Simulation summary

When Sr2ZnO2ClBr (I4mm, tetragonal) is calculated with MACE-MPA-0 (machine-learned potential), the average volume per atom is 19.9 Å^3/atom.
We ran HSE06 hybrid DFT on MgLaPd2Ga (I-4m2, tetragonal) and found that its average volume per atom is 20.7 Å^3/atom.
We ran DFT-LDA on ordered K0.5Rb0.5O (Imm2, orthorhombic) and found that its average volume per atom is 18.7 Å^3/atom.
We ran DFT (PBEsol) on Al2BAs3 (P3m1, trigonal) ((0001) in-plane biaxial strain of +2%) and found that its average volume per atom is 20.4 Å^3/atom.
When Mg2AuGaSe4 (I-42m) (at 8 GPa) is calculated with AM05, the average volume per atom is 22.9 Å^3/atom.
We ran r2SCAN meta-GGA on Ba2CN2BrI (Cm, monoclinic) (under 6 GPa pressure) and found that its average volume per atom is 24.7 Å^3/atom.
When CdAgCl3 (P-31m, trigonal) is calculated with SevenNet-0 (machine-learned potential), the average volume per atom is 27.0 Å^3/atom.
We ran r²SCAN+rVV10 on PtNi (R-3m, rhombohedral) ((11-20) in-plane biaxial strain of -0.5%) and found that its average volume per atom is 13.1 Å^3/atom.
When ZnGa2Se4 (P-42m) is calculated with HSE06 hybrid DFT, the average volume per atom is 24.2 Å^3/atom.
When CdGeP2 chalcopyrite is calculated with SCAN, the average volume per atom is 22.4 Å^3/atom. When it is measured, the volume is 22.15 Å³/atom (diffraction).
When SrMoO4 (P4/nbm, tetragonal) is calculated with PET-MAD-S 1.6+D3(BJ) (machine-learned potential), the average volume per atom is 14.3 Å^3/atom. Experiment gives SrMoO4 (I41/a) a volume of 14.64 Å³/atom (298 K, diffraction).
We ran TM on AlSb (F-43m, cubic) and found that its average volume per atom is 29.0 Å^3/atom. Experiment gives it a volume of 28.86 Å³/atom (diffraction).
When WPt2Al (P4/mmm) is calculated with DFT (PBEsol), the average volume per atom is 14.7 Å^3/atom.
When TlSe-type In0.5Ga0.5Te (I4/mcm, tetragonal) ((110) in-plane biaxial strain of -2%) is calculated with HISS, the average volume per atom is 29.8 Å^3/atom.
We ran DFT (PBEsol) on WRu3O8 (Immm) and found that its average volume per atom is 10.6 Å^3/atom.
We ran PBEsol+SOC on Mg2Pd3Sb (P-3m1) and found that its average volume per atom is 16.3 Å^3/atom.
We ran DFT-LDA on BiSbAs2 (R3m) (+1% uniaxial strain along [1-100]) and found that its average volume per atom is 26.8 Å^3/atom.
We ran PET-OMat-S (machine-learned potential) on Ag2CdSnSTe3 (Cm, monoclinic) and found that its average volume per atom is 32.2 Å^3/atom.
We ran PET-OMat-S (machine-learned potential) on CaSn2 (P-3m1, trigonal) and found that its average volume per atom is 30.9 Å^3/atom.
When Fe2CoIr6 (P-31m, trigonal) ((0001) in-plane biaxial strain of +3%) is calculated with PET-OMat-S (machine-learned potential), the average volume per atom is 14.3 Å^3/atom.
We ran r2SCAN meta-GGA on ZrPd3Au2 (Cmmm) and found that its average volume per atom is 16.5 Å^3/atom.
When BeS (P42/mnm, tetragonal) (+0.5% uniaxial deformation along [001]) is calculated with DFT (PBEsol), the average volume per atom is 14.8 Å^3/atom.
When RuCoNi2Si8 (P4/mmm) is calculated with r2SCAN meta-GGA, the average volume per atom is 13.3 Å^3/atom.
We ran PET-MAD-S 1.6 (machine-learned potential) on K2CaH3F (Immm) (+0.5% biaxial strain in the (001) plane) and found that its average volume per atom is 19.7 Å^3/atom.